formula & symmetry & theory & remark & formation energy [eV/atom] & lab value \\
\hline
ZrGeO4 & P4/nbm & MS2 & doubtful: it includes the strain energy of another functional's geometry & -2.62 & - \\
Al₂NP & P6̄m2 & PBE+D3(BJ) & - & 0.18 & - \\
V3NbS4Se4 & P-6m2 & PBE & doubtful: it includes the strain energy of another functional's geometry & -0.87 & - \\
alpha-cristobalite SiO2 & P41212 & LDA & doubtful: it includes the strain energy of another functional's geometry & -3.06 & formation enthalpy -909.5 kJ/mol, or -3.142 eV/atom (α-cristobalite, 298 K) \\
CuMgO₂ & I4₁/amd & PBEsol & - & -1.66 & - \\
Mo₄Ti₃ & C2/m & r2SCAN & - & -0.12 & - \\
Al₃GaAs₃Sb & R3m & LDA & - & -0.35 & - \\
Bi₂Th & P4/nmm & PBEsol & - & -0.57 & - \\
Sn₂C₃Si₃ & P3m1 & optB86b-vdW & doubtful: it includes the strain energy of another functional's geometry & 1.15 & - \\
MoWSSe₃ & P3m1 & MACE-MPA-0 (machine-learned potential) & doubtful: it includes the strain energy of another functional's geometry & -0.63 & - \\
W2SSe3 & P3m1 & LDA & doubtful: it includes the strain energy of another functional's geometry & -0.69 & - \\
MgLi₇ & P6̄m2 & PET-OMat-S (machine-learned potential) & - & -0.02 & - \\
Li4LaNbN4 & P2/m & PBEsol & - & -0.94 & - \\
Zn₄Te₃Se & Pm3̄m & SevenNet-l3i5 (machine-learned potential) & - & -0.23 & - \\
Zr₂PbCaO₆ & Pmm2 & PBE & doubtful: it includes the strain energy of another functional's geometry & -2.83 & - \\
grattarolaite (Fe₃PO₇) & - & PBEsol & doubtful: it includes the strain energy of another functional's geometry & -1.49 & - \\
CrB-type YbSi & - & r²SCAN+D4 & doubtful: it includes the strain energy of another functional's geometry & -0.70 & formation enthalpy -0.5296 eV/atom (298 K, Knudsen effusion mass spectrometry and weight loss) \\
Sb₄SeS & P3m1 & r²SCAN+rVV10 & doubtful: it includes the strain energy of another functional's geometry & -0.10 & - \\
Li2HfO3 & C2/m & MACE-MPA-0 (machine-learned potential) & - & -2.93 & Li2HfO3 (monoclinic, C2/c): formation enthalpy -1774 kJ/mol (298 K) \\
Sn₂ZrHfO₈ & P2 & MACE-MPA-0 (machine-learned potential) & - & -2.68 & - \\
GeScGaS4 & R3m & r2SCAN & doubtful: it includes the strain energy of another functional's geometry & -1.03 & - \\
LiInO & P4₂22 & r2SCAN & - & -1.10 & - \\
MoCdCl₆ & R3̄m & PBE & doubtful: it includes the strain energy of another functional's geometry & -0.95 & - \\
LiOH & Cmcm & MACE-MPA-0+D3(BJ) (machine-learned potential) & - & -1.67 & LiOH (tetragonal, P4/nmm): formation enthalpy -484.9 kJ/mol (298 K) \\